LuOH in R-3m, No. 166; RS-DDH; calculated electronic band gap 4.5 eV
Hg3ZnS4 in I-42m; optB88-vdW; formation energy -0.4 eV/atom
CaBi2HfO6 in R3, No. 146, -3.6% equibiaxial strain in (0001); QSGW; calculated lowest direct bandgap 5.185 eV
HfS in F-43m, No. 216; DFT (LDA); formation energy -0.9 eV/atom
CsNaWCl6 in P312; DFT-PBEsol; V/N 33 A^3/atom
InAlSe3 in C2/m, No. 12; r2SCAN+D3(BJ); V/N 27 A^3/atom
Zr5Mo in C2/m, No. 12, +1.2% equibiaxial strain in (001); DFT (r2SCAN); V/N 22 A^3/atom
VF5 in P4/n, No. 85; vdW-DF2 (remark: without LO-TO splitting); ω_max(Γ) 735 cm-1
wurtzite BeO; SCAN; V/N 7 A^3/atom; vs experiment: volume = 6.90 Å³/atom (diffraction)
SnPb5Te6 in P-31m, No. 162; optPBE-vdW; V/N 36 A^3/atom
Fe4HfSi3 in P4/mmm, No. 123, -3% equibiaxial strain in (001); DFT-PBEsol (remark: without LO-TO splitting); ω_max(Γ) 436 cm-1
ordered MgSe0.5Te0.5 in P4/mmm, No. 123, shear strain of +1.12% between the [100] and [001] directions; DFT (r2SCAN) (remark: without LO-TO splitting); ω_max(Γ) 242 cm-1
NiZnSi in Imma; DFT-PBEsol; Debye temperature from elastic constants 438.6 K
PtS in P42/mmc, -1% uniaxial strain along [100]; DFT (r2SCAN); lowest zone-center optical phonon frequency (negative if imaginary) 108.6 cm-1; lattice thermal conductivity (κ_xx + κ_yy + κ_zz)/3 at 300 K 75.33 W m⁻¹ K⁻¹; basal-plane (⊥ c) lattice thermal conductivity at T = 300 K 76.85 W m⁻¹ K⁻¹; phonon thermal conductivity along the c-axis at 300 K 72.29 W m⁻¹ K⁻¹; isotropic average of the lattice thermal conductivity tensor at 300 K in the absence of isotopic disorder 79.19 W m⁻¹ K⁻¹
La2ZnGe in Fm-3m, No. 225; AM05; formation energy -0.5 eV/atom
CoSn2 in I4/mcm, No. 140, uniaxially strained by +2.4% along [100]; DFT (r2SCAN); near-Fermi-level density of states (DOS, window half-width ≈ 0.2 eV) 0.440 states/eV per atom; E_strain 6.219 meV atom⁻¹; σ_uniaxial (tensile > 0) 4.561 GPa
PbSbNO2 in Ima2, No. 46; hybrid DFT (HSE06); formation energy -0.4 eV/atom
RbCdAsBr3Cl3 in P1, No. 1; DFT (r2SCAN); B_0 15 GPa
CsCuAlF6 in C2, No. 5; DFT (r2SCAN); largest local spin magnetic moment μ_spin 0.793 μB
KNaZn2P2 in P4mm, No. 99; PET-OMat-S (machine-learned potential); elastic constant C44 14.39 GPa; Voigt-Reuss-Hill Poisson ratio ν_VRH 0.220; longitudinal wave velocity of the polycrystalline aggregate 3.781 km s⁻¹; v_t (polycrystal) 2.265 km s⁻¹; Debye temperature from elastic constants 267.1 K
In7P5Sb2 in R3m, No. 160; r2SCAN+D4; V/N 28 A^3/atom
La3SnO in Pm-3m, No. 221, +0.8% equibiaxial strain in (001); DFT (LDA); V/N 25 A^3/atom
Li2AgBiS4 in I-42m; r2SCAN+D4; electron band mass 0.38 mₑ
Na2SrS2 in P-3m1, No. 164; PET-MAD-S 1.6 (machine-learned potential) (remark: without LO-TO splitting); ω_max(Γ) 234 cm-1
HfIrCuIn in F-43m, No. 216; hybrid DFT (HSE06); lowest zone-center optical phonon frequency (negative if imaginary) 89.93 cm-1
AsSeCl in C2/m; optB88-vdW; V/N 25 A^3/atom
Cu3AsSe4 in I-42m, +1.6% uniaxial strain along [001]; HISS (remark: doubtful); calculated electronic band gap 0.9 eV; vs experiment: unstrained Cu3AsSe4 (I-42m): band gap = 0.88 eV (298 K)
monoclinic AgCNS, shear strain of +1.5% between the [010] and [100] directions; DFT (r2SCAN) (remark: doubtful: it relaxed to a cell whose proportions differ from the given one's by over 8%); lowest zone-center optical phonon frequency (negative if imaginary) 23.24 cm-1; ε_∞ (isotropic average) 4.405; static refractive index n(0) averaged over directions 2.099
Ta4CSb2P in P-3m1; DFT (r2SCAN); ρ_calc 12.14 g/cm3; mean NN distance 2.471 Å; a-axis lattice constant 3.517 Å; unit-cell parameter c 12.90 Å; mean distance d_avg of the 3 nearest atoms from the Ta site 2.335 Å
HgGa4P4Te in R3m, No. 160, -1.2% equibiaxial strain in (0001); hybrid DFT (HSE06); calculated electronic band gap 0.4 eV
Nb4Rh4Sn3Sb in P-43m, No. 215, +0.5% equibiaxial strain in (111); DFT (r2SCAN); lowest zone-center optical phonon frequency (negative if imaginary) 72.20 cm-1
RuSbAs in P21/c, No. 14; DFT (r2SCAN); V/N 20 A^3/atom